Task: estimate the DFT-PBEsol result for Al3In2N2Sb3 (space group Cm).
Answer: V/N 22.3 Å^3/atom

Task: estimate the DFT-HSE06 result for Sc3Au2Zn2Ge2 (space group Cm).
Answer: V/N 18.1 Å^3/atom

Q: What does DFT-r2SCAN give for TaRhCu4 (space group F-43m)?
A: The V/N is 12.6 Å^3/atom.

Task: estimate the HISS result for PdCu2Sn4 (space group C2/m).
Answer: V/N 19.9 Å^3/atom

Task: estimate the vdW-DF-C09 result for chalcopyrite-type zinc tin antimonide (uniaxial strain ∥ [100]: +1.5%).
Answer: V/N 32.1 Å^3/atom

Q: What does DFT-r2SCAN give for orthorhombic cadmium titanate (space group Pnma) (uniaxial strain ∥ [001]: +1.6%)?
A: The V/N is 11.1 Å^3/atom.
In experiments on unstrained CdTiO3 (Pna21), the volume is 11.03 Å³/atom (diffraction).

Task: estimate the DFT-PBEsol result for Cu3Ag (space group I4/mmm).
Answer: V/N 12.8 Å^3/atom

Task: estimate the SevenNet-0 (machine-learned potential) result for Fe2Co3Mn4 (space group C2/m).
Answer: V/N 10.6 Å^3/atom

Q: What does DFT-PBEsol give for Sn4AlC2Se (space group P-6m2)?
A: The V/N is 18.5 Å^3/atom.

Q: What does vdW-DF3-opt1 give for AlB2P2Sb (space group P3m1)?
A: The V/N is 16.8 Å^3/atom.

Q: What does HSE06+D3 give for C4H5I3O3 (space group P-1) (at 6 GPa)?
A: The V/N is 12.4 Å^3/atom.

Task: estimate the DFT-PBEsol result for SnPbSi4CGe5 (space group R3) (+1.6% biaxial strain in the (0001) plane).
Answer: V/N 21.8 Å^3/atom

Task: estimate the DFT-PBEsol result for Ru5Cu2Ni (space group R-3m).
Answer: V/N 12.7 Å^3/atom

Q: What does DFT-HSE06 give for CdHg2ZnTe4 (space group I-4) ((001)-plane biaxial strain: +0.8%)?
A: The V/N is 33.8 Å^3/atom.

Task: estimate the vdW-DF3-opt1 result for Ta2WSi3C6 (space group P3m1).
Answer: V/N 12.0 Å^3/atom

Task: estimate the DFT-PBEsol result for Hf4NiPd7Pb4 (space group P-43m).
Answer: V/N 17.8 Å^3/atom

Q: What does PET-OMat-S (machine-learned potential) give for In3Ga4AlAs8 (space group Pm) ((010)-plane biaxial strain: +2%)?
A: The V/N is 26.7 Å^3/atom.

Q: What does DFT-PBEsol give for magnesium metasilicate (MgSiO3) (space group P2_1/c) ((100)-plane biaxial strain: +2%)?
A: The V/N is 10.8 Å^3/atom.
In the lab, unstrained MgSiO3 (Pbca) shows a volume of 10.40 Å³/atom (diffraction).

Task: estimate the DFT-PBEsol result for Mg5CrNi2O8 (space group P4/mmm).
Answer: V/N 9.3 Å^3/atom

Q: What does DFT-r2SCAN give for Pt7Cu (space group Fm-3m) (under 10 GPa)?
A: The V/N is 14.4 Å^3/atom.
As measured, Pt7Cu (Fm-3m) at ambient pressure has a volume of 14.77 Å³/atom (diffraction).

Q: What does DFT-HSE06 give for YTaN2O (space group P4mm) (under 2.5 GPa)?
A: The V/N is 13.2 Å^3/atom.

Q: What does BEEF-vdW give for RbK5As2 (space group P3m1)?
A: The V/N is 41.1 Å^3/atom.

Task: estimate the rev-vdW-DF2 result for NbMo2O8 (space group P-3m1).
Answer: V/N 15.8 Å^3/atom

Q: What does CHGNet 0.3.0 (machine-learned potential) give for KMoOsO6 (space group P312)?
A: The V/N is 15.9 Å^3/atom.

Task: estimate the DFT-HSE06 result for Cd2ScBiO6 (space group R3).
Answer: V/N 13.0 Å^3/atom

Task: estimate the DFT-HSE06 result for Rb5CuBiAs (space group R3m).
Answer: V/N 39.2 Å^3/atom

Q: What does PET-OMat-S (machine-learned potential) give for Mn4Ru8SbAs3 (space group Pm-3m) (uniaxial strain ∥ [001]: -1.5%)?
A: The V/N is 14.1 Å^3/atom.

Q: What does DFT-r2SCAN give for Rb2ReCl6 (space group Fm-3m)?
A: The V/N is 28.0 Å^3/atom.

Task: estimate the HSEsol result for Sc2Ni9Ga (space group P4/mmm) ((001)-plane biaxial strain: +1.2%) (remark: doubtful).
Answer: V/N 11.8 Å^3/atom

Q: What does PET-OMat-S (machine-learned potential) give for ZrTaNi2Ge4 (space group P4mm)?
A: The V/N is 15.6 Å^3/atom.

Task: estimate the DFT-r2SCAN result for TiIrCuAl5 (space group P3m1).
Answer: V/N 15.3 Å^3/atom

Q: What does PET-OMat-S (machine-learned potential) give for Ir3Te4 (space group R-3m) (-0.8% biaxial strain in the (11-20) plane)?
A: The V/N is 23.7 Å^3/atom.